Calculated properties

We ran DFT-r2SCAN on Y4Pd3Pt in Pmm2 and found that its principal component of the electric field gradient at the platinum site is -17.4 ×10²¹ V/m² and its Pt-site field-gradient asymmetry parameter is 0.31.
We ran DFT-r2SCAN on Rb2CrF8 in C2/m and found that its separation between the spin-up and spin-down conduction band minima is 0.78 eV.
We ran DFT-r2SCAN on NiPd4Au in Pmmm and found that its principal component of the electric field gradient at the nickel site is -2.39 ×10²¹ V/m², its Ni-site field-gradient asymmetry parameter is 0.85, its magnitude of the Ni quadrupole coupling constant is 9.38 MHz, its highest NQR transition frequency for Ni is 5.22 MHz, its principal component of the electric field gradient at the gold site is -2.70 ×10²¹ V/m² and its Au-site field-gradient asymmetry parameter is 0.62.
When ThOSe (P4/nmm) is measured, the band gap is 1.65 eV (single crystal, single-crystal optical absorption). When thorium oxyselenide (ThOSe) in P4/nmm (structure from r2SCAN relaxation) is calculated with G₀W₀@HSE06, the calculated E_g (direct) is 2.18 eV.
We ran r2SCAN + SOC on RbGeVSe3 in P2_1/m and found that its m_orb(V) for M ∥ c is -0.016 μB.
When interstitial Ag in amorphous Hf2Si2O5N2 (mean over sites) is calculated with DFT-HSE06 (remark: this method missed its lab check in oxides; a learned potential made the glass; only 2 of 6 sites gave a value), the vertical trap level above the valence band edge for q = +2 → +3 is -1.00 eV.
We ran DFT-r2SCAN on the 197Au Mössbauer spectrum of Ba2Au2Sn3 in Cmcm and found that its Au Mössbauer ΔE_Q is -1.35 mm/s, its principal component of the electric field gradient at the gold site is -11.1 ×10²¹ V/m² and its Au-site field-gradient asymmetry parameter is 0.95.
When C28H26N2Te2 in P-1 is calculated with r2SCAN+rVV10 shifted to the HSE06 gap, the absorption coefficient at 589 nm from direct transitions is 6.2 per μm.